Task: estimate the r2SCAN meta-GGA result for CaB2C6 [Fmm2].
Answer: volume 11.4 Å³/atom

Q: What does r2SCAN meta-GGA give for LaMn₂Si₂ [#139]?
A: The volume is 18.5 Å³/atom.
In the lab, LaMn2Si2 (I4/mmm) shows a volume of 18.03 Å³/atom (diffraction).

Task: estimate the r2SCAN meta-GGA result for Co₃B (tricobalt boride) [#62].
Answer: volume 9.2 Å³/atom
In experiments on it, the volume is 9.54 Å³/atom (diffraction).

Q: What does r2SCAN meta-GGA give for ZrCoSn [P-62m]?
A: The volume is 17.6 Å³/atom.
In the lab, it shows a volume of 17.48 Å³/atom (diffraction).

Task: estimate the r2SCAN meta-GGA result for F₆IrZn [#148].
Answer: volume 12.4 Å³/atom

Task: estimate the r2SCAN meta-GGA result for MoTc [#221].
Answer: volume 15.0 Å³/atom

Q: What does r2SCAN meta-GGA give for Ho₅S₇ [#12]?
A: The volume is 22.4 Å³/atom.

Task: estimate the r2SCAN meta-GGA result for Nd₄O₁₃Si₃Sr [#173].
Answer: volume 13.5 Å³/atom

Task: estimate the PBE0 result for Cd₂O₅Te [#15].
Answer: volume 12.9 Å³/atom

Task: estimate the r2SCAN meta-GGA result for spinel ZnGa2O4 [Fd-3m].
Answer: volume 10.4 Å³/atom

Task: estimate the HSE06+D3 result for BiGa₂Sb [#122].
Answer: volume 29.0 Å³/atom

Q: What does r2SCAN+rVV10 give for Cu₂In₂MgS₅ [#8]?
A: The volume is 21.3 Å³/atom.